Computed values

NbWIrCu [Pmm2] by DFT-LDA => V/N 14 Å3/atom
CaAg₆Sn₂ [P4/mmm] by r²SCAN => V/N 21 Å3/atom
Ir21B6Sn2 [Fm-3m], at 5 GPa by PET-MAD-S 1.6 (machine-learned potential) => V/N 13 Å3/atom
LaP [Pm-3m] by PBEsol+D3 => V/N 23 Å3/atom; vs measured: LaP (Fm-3m): volume 27.18 Å³/atom (diffraction)
C₁₈H₁₄N₂S₄ [P2₁/c], (100) plane strained biaxially by +1% by PET-OMAD-S+D3(BJ) (machine-learned potential) => V/N 11 Å3/atom; vs measured: unstrained C18H14N2S4 (P21/c): volume 11.28 Å³/atom (295 K, diffraction)
Zn₆SSe₄Te [P3m1] by MACE-MPA-0 (machine-learned potential) => V/N 24 Å3/atom
C₂N₂S₂Se [Pnma], pressurized to 0.5 GPa by PET-OMat-S+D3(BJ) (machine-learned potential) => V/N 18 Å3/atom; vs measured: C2N2S2Se (Pnma) at ambient pressure: volume 20.39 Å³/atom (diffraction)
Sc₂Ti₂Ni₇Pd₅ [I4̄2m], (001) plane strained biaxially by +3% by GGA-PBEsol => V/N 13 Å3/atom